Simulation summary

PtWS$_{4}$ in P$\bar{6}$m2 by rev-vdW-DF2 -> density of states within about 0.2 eV of the Fermi energy 0.513 states/eV per atom
Fe$_{3}$Cr in P4/mmm by DFT-PBE (remark: doubtful) -> D$_{calc}$ 7.958 g/cc, ⟨d$_{NN}$⟩ 2.461 Å, cell length a 3.943 Å, unit-cell parameter c 2.946 Å, ⟨d⟩ from the Cr site to its 8 NNs 2.461 Å
molybdenum sulfide selenide in P$\bar{3}$m1 by PET-OMat-S+D3(BJ) (machine-learned potential) -> atomic volume 18.6 Å3/atom
PbPTe$_{3}$, free-standing 2D crystal by BLYP -> average in-plane Young's modulus of the sheet 13.92 N/m
Cu2ScGaO4 in P-3m1 by DFT-PBE (remark: doubtful) -> hole conductivity effective mass (directional harmonic mean) 1.367 m0
GaHgS$_{2}$ in P$\bar{6}$m2 by r²SCAN+D3(BJ)-ATM+SOC -> E$_{f}$ -0.33 eV atom⁻¹
gallium nitride by GFN1-xTB (tight binding) -> atomic volume 13.0 Å3/atom [measured: volume = 11.52 Å³/atom (diffraction)]
GeSiO$_{4}$ in P2$_{1}$/c, in the unit cell of SnSiO$_{4}$ by DFT-PBE -> calculated min. direct gap 0.520 eV